- t-HfO2, biaxially strained by -0.8% in the (001) plane: DFT-r2SCAN calculated VBM–CBM gap 4.81 eV; vs expt.: unstrained HfO2 (amorphous): band gap 5.7 eV (electron energy loss spectroscopy)
- BaAg2SnSe4 (No. 23), uniaxial strain ∥ [001]: -1.5%: DFT-PBEsol calculated VBM–CBM gap 0.00 eV; vs expt.: unstrained BaAg2SnSe4 (I222): band gap 1.42 eV (298 K, diffuse reflectance)
- Ba2ZrTiO6 (No. 123): DFT-HSE06 calculated VBM–CBM gap 3.73 eV; vs expt.: Ba2ZrTiO6 (alloy, Pm-3m): band gap 3.3 eV (diffuse reflectance)
- Al2TeSe (P3m1): GW (G₀W₀@PBE) calculated VBM–CBM gap 1.81 eV
- CdZn6O7 (No. 160): DFT-PBEsol (remark: doubtful: the gap is so narrow that the bands may be crossed or inverted) calculated VBM–CBM gap 0.12 eV
- T-La2CuO4 (No. 139), uniaxial strain ∥ [001]: -1%: DFT-PBEsol calculated VBM–CBM gap 0.00 eV
- TaNbC2 (P-6m2): vdW-DF-cx calculated VBM–CBM gap 0.00 eV
- ordered Al0.75In0.25As (No. 215), uniaxial strain ∥ [110]: +0.5%: HSE06@PBE calculated VBM–CBM gap 1.85 eV
- zinc-blende AlP (F-43m): HSE06@PBE calculated VBM–CBM gap 2.30 eV; vs expt.: band gap 2.45 eV (300 K, indirect)
- GaAuS3 (C2/c): DFT-PBE calculated VBM–CBM gap 0.40 eV
- InGa3Se4 (P3m1): HSE06+D3(BJ) calculated VBM–CBM gap 1.38 eV
- Ga6Te3Se2S, 2D sheet, uniaxial ε = +3% along the shortest lattice translation: PBE0 calculated VBM–CBM gap 2.32 eV
- Ni2IrCuAl2 (No. 115): TPSS calculated VBM–CBM gap 0.00 eV
- NaO (No. 71), biaxially strained by -2.4% in the (010) plane: GW (G₀W₀@PBE) calculated VBM–CBM gap 5.01 eV
- Y2GaInN4 (No. 119): DFT (LDA) calculated VBM–CBM gap 1.36 eV
- TaTi2MoCN3 (No. 156), using the TaMoW2CN3 cell parameters: HSE03 calculated VBM–CBM gap 0.00 eV
- cubic CsCdCl3, biaxially strained by +3% in the (001) plane: DFT (LDA) calculated VBM–CBM gap 1.42 eV; vs expt.: unstrained CsCdCl3 (P63/mmc): optical gap 4.75 eV (optical absorption)
- Cd4P6ICl (No. 5), biaxially strained by -1.6% in the (010) plane: PBE0@PBE calculated VBM–CBM gap 2.56 eV
- ordered Sn0.5Si0.5O2 (No. 65), (001) plane strained biaxially by +2.4%, remaining dimensions unchanged: GW (G₀W₀@PBE) calculated VBM–CBM gap 3.49 eV
- beta-Si3N4 (P63/m), started as P63/m: mBJ calculated VBM–CBM gap 5.79 eV; vs expt.: Si3N4 (amorphous): band gap 5.0 eV (approximate value)
- 4H-ZnS, biaxially strained by +1.6% in the (0001) plane: HSE06@PBE calculated VBM–CBM gap 3.02 eV; vs expt.: unstrained ZnS (4H, P63mc): band gap 3.85 eV
- α-Al2S3 (P61), +2% biaxial strain in the (0001) plane, other dimensions held: HSE06@PBE calculated VBM–CBM gap 4.16 eV; vs expt.: unstrained Al2S3 (α, P61): band gap 4.1 eV (300 K)
- CuPt-ordered Ga0.5Al0.5As: DFT-PBEsol calculated VBM–CBM gap 0.82 eV
- LaScTiBiO6 (Pm), at 2 GPa: DFT-PBEsol calculated VBM–CBM gap 0.00 eV
- HfZr2SiO8 (No. 12), uniaxial strain ∥ [100]: -3%: GW (G₀W₀@PBE) calculated VBM–CBM gap 4.17 eV
- Nb2SSeTe2 (No. 156): DFT (LDA) calculated VBM–CBM gap 0.00 eV
- ordered In0.125Al0.875N (No. 6), using the GaAl7N8 cell parameters: DFT-PBEsol calculated VBM–CBM gap 2.97 eV
- CsCl-type PdMn: DFT-r2SCAN (remark: not the ground state) calculated VBM–CBM gap 0.00 eV; vs expt.: PdMn (P4/mmm): band gap 0 eV (metallic, no gap)
- cubic perovskite PbTiO3: LDA (VWN) calculated VBM–CBM gap 1.60 eV
- InGaAsSb (No. 160), (0001) plane strained biaxially by +3.6%, remaining dimensions unchanged: PBE+D3(BJ) calculated VBM–CBM gap 0.00 eV
- RbPbBr2I (No. 123): DFT-HSE06 calculated VBM–CBM gap 2.03 eV
- Gd2O3 (P-3m1), on the lattice of La2O3: HSEsol calculated VBM–CBM gap 4.80 eV; vs expt.: unstrained Gd2O3 (Ia-3): band gap 5.3 eV (approximate)